Computed values

compound, space group, case, lab value, theory, remark, result
TiMoCo6, #123, using the TiMoRu6 cell parameters, -, PBEsol, doubtful, magnetic moment 0.5 μB per atom
SrCu2O2, I41/amd, +0.8% uniaxial strain along [110], unstrained SrCu2O2 (I41/amd): band gap 3.3 eV, optB86b-vdW, -, computed band gap 1.9 eV
NbRuCo2, #123, using the VRuCo2 cell parameters, -, HSE06, -, magnetic moment 0.6 μB per atom
Pb2TiNbO6, #123, +1% isotropic strain within the (001) plane, -, HISS, without LO-TO splitting, highest zone-center phonon 633 cm⁻¹
NaF3, #166, -, -, r2SCAN, -, electron effective mass 2.92 electron masses
Be3Mg5S6Se2, P3m1, -, -, HSE06, without LO-TO splitting, highest zone-center phonon 633 cm⁻¹
ScZrAl4, #216, -, -, r2SCAN, -, formation energy -0.6 eV per atom
cubic ScN, -, -3% isotropic strain within the (110) plane, -, r2SCAN, -, lowest optical phonon at the zone centre (negative if imaginary) 296.5 cm⁻¹
NiRhAl2, #119, -, -, PBEsol, -, density of states within about 0.2 eV of the Fermi level 0.491 states/eV per atom; mean Fermi velocity 4.651 10⁵ m/s; elastic constant C11 214.8 GPa; elastic constant C12 225.6 GPa; elastic constant C13 122.6 GPa; elastic constant C33 275.1 GPa
Sc3NiAl3Si2, #189, -, -, PBEsol, -, phonon-limited resistivity at 300 K 29 μΩ cm
Sr3Al2O6, #139, +1.6% isotropic strain within the (001) plane, -, PET-OMAD-S+D3(BJ) (machine-learned potential), -, "energy relative to the unstrained cell 6.235 meV/atom; mean in-plane stress, positive in tension 4.835 GPa"
SrMgC4, #65, -, -, HSE06+BSE, -, binding energy of the lowest direct exciton 0.589 eV; energy of the lowest bright exciton 3.427 eV; refractive index at 589 nm with excitons 1.999
Cs2KBr3, #164, -, -, PET-MAD-S 1.6 (machine-learned potential), -, elastic constant C44 10.51 GPa; Poisson's ratio (Hill average) 0.273; longitudinal speed of sound in a polycrystal 2.434 km/s; transverse speed of sound in a polycrystal 1.360 km/s; elastic Debye temperature 127.5 K
RbBeAs, #187, -, -, PBEsol, -, elastic Debye temperature 315.3 K
SiC, #44, pressure: 8 GPa, -, PBEsol, -, lowest optical phonon at the zone centre (negative if imaginary) 298.4 cm⁻¹
Zr3As4, #220, -, -, LDA, doubtful: it includes the strain energy of another functional's geometry, formation energy -1.0 eV per atom